Calculated properties

| compound | space group | case | experimental value | method | remark | result |
|---|---|---|---|---|---|---|
| klockmannite copper(II) selenide | P63/mmc | - | a = 3.93, c = 17.22 Å (klockmannite), density 5.99 g/cm³ (klockmannite, natural mineral) | r2SCAN+D3(BJ) | - | a 3.964 Å; lattice parameter c 17.19 Å; mass per unit volume 6.068 g cm⁻³; ⟨dNN⟩ 2.351 Å; shortest Cu–X distance (X any atom) 2.289 Å |
| Ba2ZnS3 | Pnma | -0.5% biaxial strain in the (001) plane | Ba2ZnS3 (Pnma): a = 12.05, b = 4.21, c = 12.65 Å (diffraction, on the paper's own axes); unstrained Ba2ZnS3 (orthorhombic, Pnma): density 4.5 g/cm³ (experimental) | PBE | - | a 12.11 Å; lattice parameter b 4.237 Å; lattice parameter c 12.79 Å; mass per unit volume 4.416 g cm⁻³; ⟨dNN⟩ 2.647 Å; minimum first-shell distance around Zn 2.333 Å |
| SrPbSiGeO6 | Pmmm | - | - | PBEsol | - | a 3.766 Å; lattice parameter b 5.289 Å; lattice parameter c 5.300 Å; mass per unit volume 7.731 g cm⁻³; ⟨dNN⟩ 2.000 Å; minimum first-shell distance around O 1.815 Å |
| VZn2Ge | P4/mmm | - | - | PBEsol | - | a 3.724 Å; lattice parameter c 3.970 Å; mass per unit volume 7.672 g cm⁻³; ⟨dNN⟩ 2.633 Å |
| AlGa2N3 | Cc | -0.5% strain applied along the [100] axis | - | PBEsol | - | a 5.431 Å; lattice parameter b 9.469 Å; lattice parameter c 5.454 Å; mass per unit volume 5.228 g cm⁻³; ⟨dNN⟩ 1.907 Å; minimum first-shell distance around Ga 1.942 Å |
| InAl2BP4 | P3m1 | - | - | r2SCAN | - | a 3.774 Å; lattice parameter c 12.68 Å; mass per unit volume 3.223 g cm⁻³; ⟨dNN⟩ 2.254 Å; minimum first-shell distance around Al 2.334 Å; longest Al–X distance (X = first-shell neighbor) 2.380 Å |
| Ge3Si3N8 | Pm | -1% biaxial strain in the (001) plane | - | PBE | - | a 7.826 Å; lattice parameter b 2.996 Å; lattice parameter c 7.935 Å; mass per unit volume 4.232 g cm⁻³; ⟨dNN⟩ 1.773 Å; minimum first-shell distance around Si 1.741 Å |
| K3TaNb2O9 | P4mm | - | - | PBEsol | - | a 3.978 Å; lattice parameter c 12.08 Å; mass per unit volume 5.453 g cm⁻³; ⟨dNN⟩ 2.111 Å; minimum first-shell distance around Nb 1.891 Å; longest Nb–X distance (X = first-shell neighbor) 2.135 Å |
| Ga2Al2GeO8 | C2/m | external pressure of 3 GPa | - | PBEsol | - | a 11.80 Å; lattice parameter b 2.943 Å; lattice parameter c 9.270 Å; mass per unit volume 4.964 g cm⁻³; ⟨dNN⟩ 1.837 Å; minimum first-shell distance around Ge 1.834 Å |
| TaVMoO8 | Cm | - | - | PBEsol | - | a 19.94 Å; lattice parameter b 3.740 Å; lattice parameter c 3.907 Å; mass per unit volume 5.196 g cm⁻³; ⟨dNN⟩ 1.791 Å; conventional-cell β 90.61 degrees |
| CuBiAsCl | R3m | external pressure of 3 GPa | - | PBE+D3(BJ) | - | a 3.808 Å; lattice parameter c 23.70 Å; mass per unit volume 6.411 g cm⁻³; ⟨dNN⟩ 2.416 Å; minimum first-shell distance around As 2.317 Å; longest As–X distance (X = first-shell neighbor) 2.317 Å |
| Mn2AsPS6 | - | sheet | - | PBEsol | - | a 5.886 Å; ⟨dNN⟩ 2.184 Å; thickness d from the bottommost to the topmost atom 3.096 Å |
| Ge3Si5C5Sn3 | P3m1 | +1% strain applied along the [1-100] axis | - | rev-vdW-DF2 | - | a 3.395 Å; lattice parameter c 26.62 Å; mass per unit volume 4.872 g cm⁻³; ⟨dNN⟩ 2.085 Å; minimum first-shell distance around C 1.857 Å; longest C–X distance (X = first-shell neighbor) 2.214 Å |
| rutile vanadium dioxide | P42/mnm | - | a = 4.551, c = 2.851 Å (rutile, 346 K), density 4.65 g/cm³ (tetragonal, theoretical density) | PBEsol | - | a 4.538 Å; lattice parameter c 2.804 Å; mass per unit volume 4.771 g cm⁻³; ⟨dNN⟩ 1.905 Å |
| SnGe3Te4 | C2/m | -1.6% strain applied along the [001] axis | - | PBEsol | - | a 14.11 Å; lattice parameter b 4.243 Å; lattice parameter c 7.233 Å; mass per unit volume 6.585 g cm⁻³; ⟨dNN⟩ 2.948 Å; minimum first-shell distance around Ge 2.922 Å |
| Li2Zn2PAs | R3m | +1.2% biaxial strain in the (0001) plane | - | PBE | - | a 4.196 Å; lattice parameter c 20.20 Å; mass per unit volume 4.052 g cm⁻³; ⟨dNN⟩ 2.521 Å; minimum first-shell distance around Zn 2.475 Å; longest Zn–X distance (X = first-shell neighbor) 2.962 Å |
| ZnGeSi2N4 | I-4 | - | - | PBEsol | - | a 4.690 Å; lattice parameter c 8.132 Å; mass per unit volume 4.646 g cm⁻³; ⟨dNN⟩ 1.857 Å; minimum first-shell distance around Ge 2.254 Å; longest Ge–X distance (X = first-shell neighbor) 2.254 Å |
| HfZr2TiSi4 | Pmm2 | external pressure of 12 GPa | - | r2SCAN | - | a 3.762 Å; lattice parameter b 7.614 Å; lattice parameter c 4.353 Å; mass per unit volume 6.940 g cm⁻³; ⟨dNN⟩ 2.663 Å; minimum first-shell distance around Hf 2.713 Å |
| KMn2F6 | Imma | - | - | PBE+U | - | a 7.472 Å; lattice parameter b 7.858 Å; lattice parameter c 10.32 Å |
| CdZnSeTe | Pmm2 | - | - | LDA | - | a 4.212 Å; lattice parameter b 4.264 Å; lattice parameter c 6.039 Å; mass per unit volume 5.885 g cm⁻³; ⟨dNN⟩ 2.535 Å |
| MgRuP2 | R3m | - | - | PBE | - | a 3.824 Å; lattice parameter c 19.73 Å; mass per unit volume 3.735 g cm⁻³; ⟨dNN⟩ 2.318 Å; minimum first-shell distance around P 2.240 Å; longest P–X distance (X = first-shell neighbor) 2.529 Å |
| Cs2SeBr6 (cesium hexabromoselenate) | Fm-3m | +2.4% strain applied along the [111] axis | - | PBEsol | - | a 10.73 Å; mass per unit volume 4.431 g cm⁻³; ⟨dNN⟩ 2.841 Å; minimum first-shell distance around Br 2.579 Å; longest Br–X distance (X = first-shell neighbor) 2.579 Å; mean lateral strain ε_lat -0.431 % |
| Sn3S4Se2 | P-3m1 | - | - | PBE+D3(BJ) | - | a 3.726 Å; lattice parameter c 17.62 Å; mass per unit volume 5.033 g cm⁻³; ⟨dNN⟩ 2.632 Å |
| VSnS4 | P3m1 | -0.75% biaxial strain in the (0001) plane | - | PBE+D3(BJ) | - | a 3.445 Å; lattice parameter c 11.47 Å; mass per unit volume 4.199 g cm⁻³; ⟨dNN⟩ 2.462 Å; minimum first-shell distance around S 2.399 Å; longest S–X distance (X = first-shell neighbor) 2.526 Å |
| Nb2W2SSe7 | P3m1 | at 8 GPa | - | PBE+D3(BJ) | - | a 3.245 Å; lattice parameter c 23.82 Å; mass per unit volume 8.700 g cm⁻³; ⟨dNN⟩ 2.512 Å; minimum first-shell distance around Se 2.512 Å; longest Se–X distance (X = first-shell neighbor) 2.546 Å |
| Sn2HfGeSi2N8 | Cm | -0.8% strain applied along the [001] axis | - | PBEsol | - | a 10.30 Å; lattice parameter b 6.079 Å; lattice parameter c 5.956 Å; mass per unit volume 7.084 g cm⁻³; ⟨dNN⟩ 1.901 Å; minimum first-shell distance around Hf 2.080 Å |
| ScAlO3 (scandium aluminate) | R3m | -2% strain applied along the [11-20] axis | unstrained ScAlO3 (perovskite, Pnma): density 4.28 g/cm³ | PBEsol | - | a 3.207 Å; lattice parameter c 17.57 Å; mass per unit volume 3.871 g cm⁻³; ⟨dNN⟩ 1.906 Å; minimum first-shell distance around Al 1.838 Å; longest Al–X distance (X = first-shell neighbor) 1.910 Å |
| LaLuAl2O6 | P4/mmm | external pressure of 4 GPa | - | PBE | - | a 5.270 Å; lattice parameter c 3.709 Å; mass per unit volume 7.479 g cm⁻³; ⟨dNN⟩ 2.010 Å; minimum first-shell distance around La 2.635 Å; longest La–X distance (X = first-shell neighbor) 2.664 Å |
| Y2CoNi5 | R3m | - | - | PBE | - | a 4.953 Å; lattice parameter c 48.65 Å |
| Na2SiO3 | Cmc21 | - | a = 10.43, b = 6.02, c = 4.81 Å (diffraction, on the paper's own axes), density 2.614 g/cm³ | PBEsol | - | a 10.55 Å; lattice parameter b 6.097 Å; lattice parameter c 4.819 Å; mass per unit volume 2.616 g cm⁻³; ⟨dNN⟩ 1.851 Å |
| BaSnO2 | P4mm | -1.5% biaxial strain in the (001) plane | - | PBE | doubtful | a 4.209 Å; lattice parameter c 4.420 Å |
| KLiTa2O6 | Pmm2 | +0.8% uniaxial strain along [010] | - | PBE | - | a 4.002 Å; lattice parameter b 8.066 Å; lattice parameter c 4.027 Å; mass per unit volume 6.437 g cm⁻³; ⟨dNN⟩ 2.038 Å; minimum first-shell distance around Ta 1.884 Å |